{"formula": "CuScSSe", "sg": "P3m1", "xc": "PBEsol", "lowest optical phonon at the zone centre (negative if imaginary) [cm⁻¹]": 95.04}
{"formula": "LuGe2TaO8", "sg": "I-4", "xc": "HSE06", "remark": "doubtful: it includes the strain energy of another functional's geometry", "formation energy [eV/atom]": -2.52}
{"formula": "ordered AlP0.5As0.5", "sg": "P3m1", "case": "under biaxial strain of -1.2% in the (0001) plane", "xc": "r2SCAN", "volume [Å³/atom]": 21.2}
{"formula": "Cu3AgY2", "sg": "P4mm", "xc": "HSE06", "remark": "doubtful: it includes the strain energy of another functional's geometry", "formation energy [eV/atom]": -0.22}
{"formula": "Zr2HfB6", "sg": "P6/mmm", "xc": "optB86b-vdW", "density of states within about 0.2 eV of the Fermi level [states/eV per atom]": 0.099}
{"formula": "Al2GaAs3", "sg": "Pmn21", "xc": "PBEsol", "calculated band gap [eV]": 1.28}
{"formula": "Co3FeCa2Si2P2", "sg": "C2", "xc": "HSE06", "calculated band gap [eV]": 0.00}
{"formula": "ScGaAl2N4", "sg": "Cmmm", "xc": "PBEsol", "formation energy [eV/atom]": -1.19}
{"formula": "NiPd2Sc3", "sg": "P4/mmm", "case": "uniaxial [110] strain of -2%", "xc": "HSE06", "density of states within about 0.2 eV of the Fermi level [states/eV per atom]": 0.488, "uniaxial stress, positive in tension [GPa]": -2.633}
{"formula": "AlGa4InNP5", "sg": "Cm", "xc": "r2SCAN", "electron effective mass [m_e]": 0.11}
{"formula": "ZnSnS2", "sg": "R3m", "case": "under biaxial strain of +0.75% in the (0001) plane", "xc": "rev-vdW-DF2", "energy relative to the unstrained cell [meV/atom]": 0.896, "mean in-plane stress, positive in tension [GPa]": 0.793}
{"formula": "In2Y2S", "sg": "R-3m", "case": "under biaxial strain of +2% in the (0001) plane", "xc": "r2SCAN", "lowest optical phonon at the zone centre (negative if imaginary) [cm⁻¹]": 47.69}
{"formula": "inverse perovskite InSc3N", "case": "uniaxial [110] strain of -1.2%", "xc": "HISS", "volume [Å³/atom]": 17.4, "expt.": "unstrained InSc3N (Pm-3m): volume 17.60 Å³/atom (diffraction)"}
{"formula": "Li2PdBa", "sg": "R-3m", "xc": "PET-MAD-S 1.6 (machine-learned potential)", "volume [Å³/atom]": 24.4}
{"formula": "SnGaCu", "sg": "F-43m", "xc": "PBEsol", "volume [Å³/atom]": 18.7}
{"formula": "ordered In0.6Al0.4P", "sg": "I-4m2", "case": "under biaxial strain of -2% in the (001) plane", "xc": "GFN1-xTB (tight binding)", "volume [Å³/atom]": 24.0}
{"formula": "Bi2SnZn", "sg": "I-42d", "case": "uniaxial [001] strain of -0.75%", "xc": "r2SCAN", "lattice constant a [Å]": 6.522, "lattice constant c [Å]": 13.03, "density [g/cm³]": 7.218, "mean distance to the nearest neighbour [Å]": 2.775, "shortest distance from Zn to its first shell of neighbours [Å]": 2.724, "longest distance from Zn to its first shell of neighbours [Å]": 2.724}
{"formula": "H4PbNCl3", "sg": "R3", "xc": "LDA", "calculated smallest direct gap [eV]": 2.721}
{"formula": "AgCuLa2Cd2P4", "sg": "Cm", "xc": "WC", "remark": "doubtful: the gap is so narrow that the bands may be inverted", "electron effective mass [m_e]": 0.29}
{"formula": "GaCuPdIr", "sg": "F-43m", "xc": "HSE06", "lowest optical phonon at the zone centre (negative if imaginary) [cm⁻¹]": 151.6}
{"formula": "SnAg2LaGe", "sg": "I4mm", "xc": "PET-OMat-S (machine-learned potential)", "formation energy [eV/atom]": -0.46}
{"formula": "PtSO4", "sg": "I-4", "xc": "r2SCAN", "lowest optical phonon at the zone centre (negative if imaginary) [cm⁻¹]": 172.1, "mean lattice thermal conductivity at 300 K [W/(m K)]": 22.96, "lattice thermal conductivity across the c axis at 300 K [W/(m K)]": 31.24, "mean lattice thermal conductivity at 300 K with a single isotope of each element [W/(m K)]": 23.07}
{"formula": "HfTaSi2CGe3", "sg": "Cm", "xc": "LDA", "density of states within about 0.2 eV of the Fermi level [states/eV per atom]": 0.398}
{"formula": "Co8N", "sg": "Fm-3m", "case": "shear strain of +3% between the [001] and [110] directions", "xc": "LDA", "magnetic moment [μB/atom]": 1.18}
{"formula": "AlLaF6", "sg": "Fm-3m", "xc": "SevenNet-l3i5 (machine-learned potential)", "formation energy [eV/atom]": -3.88}
{"formula": "ZrTa5", "sg": "Cmmm", "xc": "LDA", "volume [Å³/atom]": 17.8}
{"formula": "Pd5Fe", "sg": "P-62m", "xc": "r2SCAN", "remark": "doubtful: two programs disagree under PBEsol", "magnetic moment [μB/atom]": 0.82}
{"formula": "RbLaO2", "sg": "R3m", "xc": "PBEsol", "electron effective mass [m_e]": 0.48}
{"formula": "CuBiSeO", "sg": "P4/nmm", "xc": "r2SCAN", "volume [Å³/atom]": 17.3}
{"formula": "RhTaP", "sg": "P-62m", "xc": "r2SCAN", "density of states within about 0.2 eV of the Fermi level [states/eV per atom]": 0.497}
{"formula": "MnSi4", "sg": "Im-3m", "xc": "PBEsol", "lowest optical phonon at the zone centre (negative if imaginary) [cm⁻¹]": -110.8}
{"formula": "GeSnS2Se2", "sg": "Cm", "case": "at the lattice parameters of ZrSnS2Se2", "xc": "HISS", "calculated band gap [eV]": 1.33}